## Sc,F-codoped polar orthorhombic ZrO2 (Pca2₁) with Sc on 12.5% of cation sites and F on 6.25% of anion sites, cell and ions relaxed to zero stress, single Zr28Sc4O60F4 SQS cell
LDA results
remark: not checked against measurements
lattice parameter a: 5.202 angstrom
unit-cell parameter b: 5.010 angstrom
unit-cell dimension along the c axis: 5.038 angstrom

## Zr2Ni2Sn (P4/mbm)
GGA-PBEsol results
remark: the lattice has imaginary phonons at 295 K in one or more functionals
lattice parameter a: 7.0304 angstrom
length of lattice vector c: 3.3789 angstrom
experimental value: a = 7.066, c = 3.414 Å (diffraction)

## wurtzite Ga0.75Sc0.25N with B on 16.7% of the cation sites, stress-free, one quasi-random Ga28Sc12B8N48 cell
HSE results
remark: not checked against measurements
lattice parameter a: 3.180 angstrom
unit-cell dimension along the c axis: 5.041 angstrom

## rock salt-type Al0.75Sc0.25N:La (8.33% of cations), cell and ions relaxed to zero stress, single Al32Sc12La4N48 SQS cell
LDA results
remark: not checked against measurements
lattice parameter a: 4.285 angstrom

## L12 Mg3In (Pm-3m)
RPBE results
lattice parameter a: 4.556 angstrom

## GaN (wurtzite), Ca content 8.33% and Si content 8.33% of cation sites, (0001) film, biaxial strain ε = -2%, one quasi-random cation arrangement in a Ga40Ca4Si4N48 cell
r2SCAN+rVV10 results
remark: not checked against measurements
lattice parameter a: 3.137 angstrom
unit-cell dimension along the c axis: 5.275 angstrom

## GaN:Y (16.7 cat%), layered hexagonal structure with the layers fixed flat, in-plane cell vectors of the wurtzite phase's (0001) plane scaled by -2% biaxial strain, one special quasi-random Ga40Y8N48 cell
LDA results
remark: not checked against measurements
lattice parameter a: 3.192 angstrom
unit-cell dimension along the c axis: 5.562 angstrom

## Heusler ScPd2In (Fm-3m)
r²SCAN results
remark: the lattice has imaginary phonons at 295 K in one or more functionals
lattice parameter a: 6.532 angstrom

## rutile TiO2 with 1 Sr for Ti and 2 interstitial H in 8 formula units, lowest arrangement found, stress-free, space group Cm, the ideal rutile cell's axes a ≤ b
r2SCAN+rVV10 results
remark: not checked against measurements; the rutile cell is partly reconstructed
lattice parameter a: 4.806 angstrom
b lattice parameter: 5.030 angstrom
length of lattice vector c: 3.007 angstrom
V_cell/Z: 35.93 Å³
greatest deviation of any interaxial angle from 90°: 8.7 degrees

## Pca2₁ HfO2 with 6.25% Gd on cation sites, compensated by vacancies on 1.56% of O sites, (111) film, biaxial strain ε = -3%, one quasi-random cation arrangement in a Hf30Gd2O63 cell
r²SCAN results
remark: not checked against measurements
lattice parameter a: 5.194 angstrom
unit-cell parameter b: 5.002 angstrom
unit-cell dimension along the c axis: 5.061 angstrom

## B1-structure AlN with O at an anion-site fraction of 12.5% and charge-compensating cation vacancies at a cation-site fraction of 4.17%, Al46N42O6 supercell, zero stress
GGA-PBEsol results
remark: not checked against measurements
lattice parameter a: 4.037 angstrom

## zinc blende ZnO with uncompensated vacancies on 2.08% of the O sites, stress-free, Zn48O47 cell
GGA-PBEsol results
remark: not checked against measurements
lattice parameter a: 4.533 angstrom

## rutile phase of TiO2, (111) film at -2% biaxial strain, space group Cm, the ideal rutile cell's axes a ≤ b
GGA-PBEsol results
remark: not checked against measurements; its symmetry isn't settled
lattice parameter a: 4.527 angstrom
b lattice parameter: 4.527 angstrom
length of lattice vector c: 2.947 angstrom
V_cell/Z: 30.18 Å³
greatest deviation of any interaxial angle from 90°: 1.3 degrees

## Pca2₁ Hf0.5Zr0.5O2 with 12.5% Gd on cation sites, compensated by vacancies on 3.12% of O sites, (001) film, biaxial strain ε = -2%, one quasi-random cation arrangement in a Hf14Zr14Gd4O62 cell
LDA results
remark: not checked against measurements
lattice parameter a: 5.102 angstrom
unit-cell parameter b: 4.943 angstrom
unit-cell dimension along the c axis: 5.163 angstrom

## rutile-type TiO2 with 2 substitutional Al on the Ti sublattice and 1 vacancy on the O sublattice per 16-formula-unit cell, most stable configuration found, (110)-oriented film coherently strained on SnO2, P1 symmetry, ideal rutile axes with a ≤ b
r2SCAN+rVV10 results
remark: not checked against measurements; the rutile cell can't hold a distortion that may lower it; for one orientation of the dopants
lattice parameter a: 4.543 angstrom
b lattice parameter: 4.580 angstrom
length of lattice vector c: 3.201 angstrom
V_cell/Z: 33.24 Å³
greatest deviation of any interaxial angle from 90°: 3.6 degrees

## anatase TiO2 supercell of 16 formula units with 1 Ti replaced by Sr and 1 O vacancy, lowest-energy configuration found, zero stress, space group Pm, axes of the ideal anatase cell with a ≤ b
GGA-PBEsol results
remark: not checked against measurements
lattice parameter a: 3.754 angstrom
b lattice parameter: 3.785 angstrom
length of lattice vector c: 10.026 angstrom
V_cell/Z: 35.61 Å³
greatest deviation of any interaxial angle from 90°: 0.3 degrees

## wurtzite Al0.75Sc0.25N with Ga on 8.33% of the cation sites, (0001) film at +1% biaxial strain, one quasi-random Al32Sc12Ga4N48 cell
r2SCAN+rVV10 results
remark: not checked against measurements
lattice parameter a: 3.256 angstrom
unit-cell dimension along the c axis: 4.974 angstrom

## GaN:Sc (37.5 cat%), layered hexagonal structure with the layers fixed flat, cell and ions relaxed to zero stress, single Ga30Sc18N48 SQS cell
r²SCAN results
lattice parameter a: 3.473 angstrom
unit-cell dimension along the c axis: 4.551 angstrom

## HfO2:(Y,Nb) in the polar Pca2₁ phase, on 6.25% and 6.25% of cation sites respectively, cell and ions relaxed to zero stress, single Hf28Y2Nb2O64 SQS cell
LDA results
remark: not checked against measurements
lattice parameter a: 5.189 angstrom
unit-cell parameter b: 4.989 angstrom
unit-cell dimension along the c axis: 5.009 angstrom

## cubic rocksalt (B1) GaN with zinc and tantalum substituting 16.7% and 8.33% of the cations, respectively, cell and ions relaxed to zero stress, single Ga36Zn8Ta4N48 SQS cell
LDA results
remark: not checked against measurements
lattice parameter a: 4.229 angstrom

## wurtzite Al0.75Sc0.25N alloyed with Ca at 4.17% of the metal sites and O at 4.17% of the non-metal sites, cell and ions relaxed to zero stress, single Al34Sc12Ca2N46O2 SQS cell
GGA-PBEsol results
remark: not checked against measurements
lattice parameter a: 3.253 angstrom
unit-cell dimension along the c axis: 4.998 angstrom

## perovskite SrTiO3 with 4 Sr replaced by Ba in a supercell of 8 formula units, one quasi-random cell, (001) film at -2% biaxial strain, space group P42mc, pseudocubic axes a ≤ b
r2SCAN+rVV10 results
remark: not checked against measurements; for one orientation of the dopants
lattice parameter a: 3.871 angstrom
b lattice parameter: 3.871 angstrom
length of lattice vector c: 4.068 angstrom
V_cell/Z: 60.96 Å³
mean metal–anion–metal bridging angle between octahedra: 172.1 degrees

## GaN:Sc (33.3 cat%), layered hexagonal structure with the layers fixed flat, in-plane cell vectors of the wurtzite phase's (0001) plane scaled by -1% biaxial strain, one special quasi-random Ga32Sc16N48 cell
r2SCAN+rVV10 results
remark: not checked against measurements
lattice parameter a: 3.266 angstrom
unit-cell dimension along the c axis: 4.921 angstrom

## Y-doped ferroelectric HfO2 (Pca21, 12.5% cation substitution, 3.12% of O sites vacant for charge compensation) with dopants filling adjacent (001) cation planes one after another, Hf28Y4O62 supercell, zero stress
LDA results
remark: not checked against measurements; a more distorted form of the stress-free polar phase is lower
lattice parameter a: 5.181 angstrom
unit-cell parameter b: 5.024 angstrom
unit-cell dimension along the c axis: 5.049 angstrom

## ZnO:Ca (50 cat%), layered hexagonal structure with the layers fixed flat, cell and ions relaxed to zero stress, single Zn24Ca24O48 SQS cell
LDA results
remark: not checked against measurements
lattice parameter a: 3.627 angstrom
unit-cell dimension along the c axis: 4.584 angstrom

## rock salt AlN with Ca on 4.17% of the cation sites and Si on 4.17% of the cation sites, stress-free, one quasi-random Al44Ca2Si2N48 cell
GGA-PBEsol results
remark: not checked against measurements
lattice parameter a: 4.078 angstrom

## charge-compensated La/Y co-doped polar orthorhombic ZrO2 (Pca2_1) with La on 6.25% and Y on 6.25% of cation sites and vacancies on 3.12% of O sites, cell and ions relaxed to zero stress, single Zr28La2Y2O62 SQS cell
r2SCAN+rVV10 results
remark: not checked against measurements; the polar phase is strongly distorted
lattice parameter a: 5.266 angstrom
unit-cell parameter b: 5.129 angstrom
unit-cell dimension along the c axis: 5.163 angstrom

## anatase TiO2 supercell of 8 formula units with 2 Ti replaced by Al and 1 O vacancy, lowest arrangement found, (101) film at 0% biaxial strain, space group P-1, the ideal anatase cell's axes
LDA results
remark: not checked against measurements; the anatase cell is partly reconstructed; for one orientation of the dopants; its symmetry isn't settled
lattice parameter a: 3.392 angstrom
b lattice parameter: 3.578 angstrom
length of lattice vector c: 10.212 angstrom
V_cell/Z: 30.12 Å³
greatest deviation of any interaxial angle from 90°: 13.0 degrees

## LiRuGa2 (Fm-3m)
GGA-PBEsol results
lattice parameter a: 5.981 angstrom
experimental value: a = 6.077 Å (diffraction)

## rutile TiO2 with 4 Ti replaced by Hf in a supercell of 8 formula units, stress-free monoclinic Cm structure, one SQS configuration, indexed on the ideal rutile cell with a ≤ b
r2SCAN+rVV10 results
remark: not checked against measurements
lattice parameter a: 4.715 angstrom
b lattice parameter: 4.715 angstrom
length of lattice vector c: 3.090 angstrom
V_cell/Z: 34.34 Å³
greatest deviation of any interaxial angle from 90°: 0.7 degrees

## rutile TiO2 with 1 Ti replaced by Sn in a supercell of 8 formula units, epitaxial (001) film, misfit strain +2%, P1 symmetry, a ≤ b in the ideal rutile setting
GGA-PBEsol results
remark: not checked against measurements
lattice parameter a: 4.715 angstrom
b lattice parameter: 4.715 angstrom
length of lattice vector c: 2.942 angstrom
V_cell/Z: 32.71 Å³
greatest deviation of any interaxial angle from 90°: 0.3 degrees

## vacancy-compensated Ge-doped zinc-blende Al0.75Sc0.25N (Ge on 18.8% and vacancies on 6.25% of cation sites), cell and ions relaxed to zero stress, single Al24Sc12Ge9N48 SQS cell
r²SCAN results
remark: not checked against measurements
lattice parameter a: 4.497 angstrom